{"compound": "CuSbTe", "space_group": "Pnma, no. 62", "method": "DFT-r2SCAN", "crystallographic density Dx [g/cm3]": 6.09, "energy of cohesion [eV atom⁻¹]": 2.98, "Fermi-level density of states [per eV per atom]": 0.028}
{"compound": "TcAlGe", "space_group": "P4/nmm", "system": "temperature: 300", "method": "Boltzmann equation in PET-MAD, on a structure that the potential relaxed and DFT didn't", "relative coherence contribution to the lattice thermal conductivity at room temperature (BTE, machine-learned potential) [%]": 1.43, "Γ_4ph/Γ_total of heat-carrying modes (300 K, BTE, ML potential) [%]": 7.1, "Λ at κ_cum/κL = 0.5 (MLP-based phonon BTE, 300 K) [nm]": 21.8, "κph(300 K) along a from Boltzmann transport with a machine-learned force field [W/(m·K)]": 17.37, "lattice thermal conductivity along the b axis at room temperature from the Boltzmann transport equation with a machine-learning potential [W/(m·K)]": 17.37, "lattice thermal conductivity κL in the c direction at room temperature from the phonon BTE with a machine learning interatomic potential [W/(m·K)]": 11.49}
{"compound": "Cs2K4Pd3C6", "space_group": "C2/m, no. 12", "method": "DFT-r2SCAN", "volume per atom [Å3/atom]": 26}
{"compound": "CrMnSi4", "space_group": "C222", "method": "DFT-r2SCAN", "volume per atom [Å3/atom]": 12}
{"compound": "Mn4SbTe4", "space_group": "I-4", "method": "DFT-r2SCAN", "largest local moment [μ_B]": 4.20, "magnetization [T]": 0.70, "magnitude of the spin polarisation of the Fermi-level density of states [%]": 100, "energy change from FM to the most stable non-FM ordering [meV per magnetic atom]": 37}
{"compound": "NaCu3Hf2O6", "space_group": "C2/m, no. 12", "system": "temperature: 300", "method": "Boltzmann equation in PET-MAD, on a structure that the potential relaxed and DFT didn't", "relative coherence contribution to the lattice thermal conductivity at room temperature (BTE, machine-learned potential) [%]": 3.52, "Γ_4ph/Γ_total of heat-carrying modes (300 K, BTE, ML potential) [%]": 15.6, "Λ at κ_cum/κL = 0.5 (MLP-based phonon BTE, 300 K) [nm]": 68.1, "κph(300 K) along a from Boltzmann transport with a machine-learned force field [W/(m·K)]": 5.53, "lattice thermal conductivity along the b axis at room temperature from the Boltzmann transport equation with a machine-learning potential [W/(m·K)]": 3.99, "lattice thermal conductivity κL in the c direction at room temperature from the phonon BTE with a machine learning interatomic potential [W/(m·K)]": 9.32}
{"compound": "CdS (0001)", "space_group": "P6_3/mmc, no. 194", "method": "r²SCAN+D4", "ionization energy [eV]": 5.9, "observed": "CdS (phase not stated): ionisation energy = 7.26 eV (photothreshold)"}
{"compound": "Bi2O2ICl", "space_group": "P4mm", "method": "r²SCAN+rVV10", "magnetization M [Bohr magnetons per atom]": 0.0}
{"compound": "CuSbTe2", "space_group": "P3m1, no. 156", "method": "r²SCAN+rVV10", "modulus of rigidity [GPa]": 24, "tensile modulus [GPa]": 62}
{"compound": "BaMg(TeO3)2", "space_group": "Pnma, no. 62", "method": "DFT-r2SCAN", "formation enthalpy [eV atom⁻¹]": -2.0}
{"compound": "orthorhombic SrCuO2", "method": "r²SCAN+U, with HSE06's ε∞", "static relative permittivity": 11}
{"compound": "chalcopyrite ZnGeAs2", "system": "temperature: 300", "method": "DFT-HSE06", "c-axis κl at room temperature obtained by solving the BTE at the HSE06 level [W/(m·K)]": 20.01, "observed": "thermal conductivity = 11 W/(m K) (300 K)"}
{"compound": "LiNb8O10", "space_group": "I41/amd", "method": "DFT-r2SCAN", "calculated band gap [eV]": 0.0}
{"compound": "Co2(TeO3)F2", "space_group": "Pnma, no. 62", "method": "r²SCAN+U", "formation enthalpy [eV atom⁻¹]": -1.7}
{"compound": "PbYBiZrO6", "space_group": "Pc, no. 7", "method": "an optimally tuned hybrid (PBE-based)", "SR exact-exchange weight from optimal tuning [%]": 19.9, "Wannier function spread (tuning orbital) [Å²]": 1.20}
{"compound": "Mg2ScS3", "space_group": "P-3m1, no. 164", "method": "r²SCAN+rVV10", "ratio of the two largest principal plasma energies (smaller/larger)": 1, "flat-surface absorptance averaged over the solar spectrum [%]": 68, "luminous transmittance in daylight (10 nm film) [%]": 61, "plasmonic quality factor −ε1/ε2 at 1550 nm": 2.68, "reflectivity at 1550 nm [%]": 69, "polarization-dependent reflectance difference (1550 nm) [points]": 61}
{"compound": "BeAl2S4", "space_group": "Fd-3m, no. 227", "method": "G0W0 from r²SCAN", "calculated G0W0+SOC direct band gap [eV]": 3.87, "calculated energy difference between the lowest direct and fundamental quasiparticle gaps (G₀W₀ including spin–orbit coupling) [eV]": 0.05}
{"compound": "Au5Zn4Al", "space_group": "P4/mmm, no. 123", "system": "start: r²SCAN", "method": "G0W0 from r²SCAN", "τe at 2 eV (G₀W₀) [fs]": 22.5, "electron inelastic mean free path λ at 2 eV in the G0W0 approximation [nm]": 23.6, "hot-hole lifetime at 2 eV (G0W0) [fs]": 16.3, "inelastic mean free path (IMFP) of 2 eV holes from G₀W₀ [nm]": 16.9, "electron inelastic mean free path λ at 5 eV in the G0W0 approximation [nm]": 5.1}
{"compound": "AlNbO4", "space_group": "I4_1md, no. 109", "system": "temperature: 300", "method": "Boltzmann equation in PET-MAD, on a structure that the potential relaxed and DFT didn't", "relative coherence contribution to the lattice thermal conductivity at room temperature (BTE, machine-learned potential) [%]": 12.93, "Γ_4ph/Γ_total of heat-carrying modes (300 K, BTE, ML potential) [%]": 9.1, "Λ at κ_cum/κL = 0.5 (MLP-based phonon BTE, 300 K) [nm]": 10.3, "κph(300 K) along a from Boltzmann transport with a machine-learned force field [W/(m·K)]": 6.00, "lattice thermal conductivity along the b axis at room temperature from the Boltzmann transport equation with a machine-learning potential [W/(m·K)]": 6.00, "lattice thermal conductivity κL in the c direction at room temperature from the phonon BTE with a machine learning interatomic potential [W/(m·K)]": 6.04, "observed": "AlNbO4 (C2/m): thermal conductivity = 2 W/(m K) (polycrystal, 90.6% dense, 298 K, laser flash with DSC heat capacity)"}
{"compound": "Mg6GaGe2 (11-22)", "space_group": "P-62m, no. 189", "method": "DFT-r2SCAN", "γ_surf [J/m²]": 0.8}
{"compound": "KMn2As2", "space_group": "I4/mmm", "method": "DFT-r2SCAN", "formation enthalpy [eV atom⁻¹]": -0.6}
{"compound": "La3Cu3Bi4", "space_group": "I-43d, no. 220", "system": "temperature: 900, bands: hse06, carriers: holes, doping: 19", "method": "strained cells' stresses (r²SCAN)", "P-wave modulus M as provided to AMSET [GPa]": 126}
{"compound": "wurtzite MgTe", "method": "DFT-HSE06", "calculated Eg^dir [eV]": 3.37, "observed": "band gap = 3.49 eV (β, wurtzite, direct)"}
{"compound": "Cs2VSe3", "space_group": "Cmcm", "method": "DFT-r2SCAN", "remark": "the magnetic order is undecided", "largest local moment [μ_B]": 1.13, "magnetization [T]": 0.06, "energy change from FM to the most stable non-FM ordering [meV per magnetic atom]": 0.0}